1. Sr2ReRhO6 (R-3): CHGNet 0.3.0 (machine-learned potential) volume 13 Å³ per atom
2. YWF6 (Fm-3m): mBEEF volume 19 Å³ per atom
3. Cr8Co (I4/mmm): SevenNet-l3i5 (machine-learned potential) volume 12 Å³ per atom
4. NbZn2Tl (P4/mmm): DFT (r2SCAN) volume 17 Å³ per atom
5. Co2Ni3 (Immm): DFT (PBEsol) volume 10 Å³ per atom
6. TiCo7 (P-6m2): DFT (r2SCAN) (remark: doubtful) volume 11 Å³ per atom
7. C3H9ClSi (P21/m), at 8 GPa: rVV10 volume 8 Å³ per atom [experimental value: C3H9ClSi (P21/m) at ambient pressure: volume = 11.72 Å³/atom (157 K, diffraction)]
8. Lu3Zn4Si2 (P-62m): DFT (PBEsol) volume 17 Å³ per atom
9. ordered Mg0.2Cd0.4Zn0.4O (Cm): HISS volume 13 Å³ per atom
10. Cd2ZnSSe2 (Cmc21): PET-MAD-S 1.6 (machine-learned potential) volume 25 Å³ per atom
11. Ta3Nb4Co6 (R-3m): DFT (PBEsol) volume 14 Å³ per atom
12. Fe6PtPd (Fm-3m): PET-OMat-S (machine-learned potential) volume 13 Å³ per atom
13. WCo3 (P-6m2): DFT (PBEsol) volume 12 Å³ per atom [experimental value: WCo3 (P63/mmc): volume = 11.69 Å³/atom (diffraction)]
14. Mo2CoNiSi2 (F-43m): DFT (r2SCAN) volume 14 Å³ per atom
15. Gd3Fe5O12 (Ia-3d): PET-OMat-S (machine-learned potential) volume 13 Å³ per atom [experimental value: volume = 12.12 Å³/atom (diffraction)]
16. alpha-Mg2C3, +2% biaxial strain in the (001) plane: DFT (r2SCAN) volume 13 Å³ per atom
17. YAlTa2O8 (I-4): DFT (r2SCAN) volume 11 Å³ per atom
18. Sr4Au3Sb (I4/mmm): hybrid DFT (HSE06) volume 30 Å³ per atom
19. tetragonal HgO: r2SCAN+rVV10 volume 14 Å³ per atom [experimental value: HgO (Imm2): volume = 16.13 Å³/atom (diffraction)]
20. scheelite-type LuVO4 (I41/a), +0.8% biaxial strain in the (001) plane: PET-OMAD-S+D3(BJ) (machine-learned potential) volume 11 Å³ per atom [experimental value: unstrained LuVO4 (I41/amd): volume = 12.80 Å³/atom (298 K, diffraction)]
21. Mg2CrTl5B2 (P4/mbm): DFT (PBE) volume 23 Å³ per atom
22. Zr5Ge3 (P63/mcm): DFT (r2SCAN) volume 20 Å³ per atom
23. Ca2MgCu2 (Immm): hybrid DFT (HSE06) volume 24 Å³ per atom
24. SrPd2AsP3 (Imm2), +1.6% biaxial strain in the (010) plane: DFT (r2SCAN) volume 21 Å³ per atom
25. ordered HgSe0.8Te0.2 (R3m): DFT (r2SCAN) volume 31 Å³ per atom
26. PtAg (R-3m), +0.5% biaxial strain in the (0001) plane: DFT (PBEsol) volume 16 Å³ per atom
27. C22H12S2 (P21), at 2 GPa: r2SCAN+D4 volume 9 Å³ per atom [experimental value: C22H12S2 (P21) at ambient pressure: volume = 10.66 Å³/atom (293 K, diffraction)]
28. Sr2RhCdN (P4/mmm): WC volume 22 Å³ per atom
29. Mn2CoPd9 (I4/mmm), I4/mmm order with 56% unlike pairs: SevenNet-0 (machine-learned potential) volume 15 Å³ per atom
30. In2NP (P3m1), P3m1 order with 12% unlike pairs: DFT (r2SCAN) volume 20 Å³ per atom
31. Rb2SCl4Br2 (I4/mmm): PET-OMat-S (machine-learned potential) volume 31 Å³ per atom
32. BaTiSe3 (P63/mmc), +1% uniaxial strain along [0001]: DFT (PBEsol) volume 25 Å³ per atom